DFT results

## rhombohedral yttrium monoaluminate [R32]
DFT-r2SCAN results
bulk modulus B_0: 188 GPa
measured: YAlO3 (Pnma): bulk modulus = 192 GPa (isothermal equation of state from diffraction to 8.8 GPa)

## Ti2Nb3N5 [C2/m]
DFT-PBEsol results
V/N: 10.0 Å^3/atom

## Cu2Sb-type dimanganese antimonide, under uniaxial strain of +3% in the [001] direction
DFT-PBEsol results
net magnetization: 0.00 Bohr magnetons per atom
measured: unstrained Mn2Sb (P4/nmm): saturation moment per atom = 0.553 μB (polycrystal, SQUID magnetometry)

## ZrTi5N4O6 [Cm], +1% biaxial strain in the (001) plane
MACE-MPA-0+D3(BJ) (machine-learned potential) results
V/N: 12.2 Å^3/atom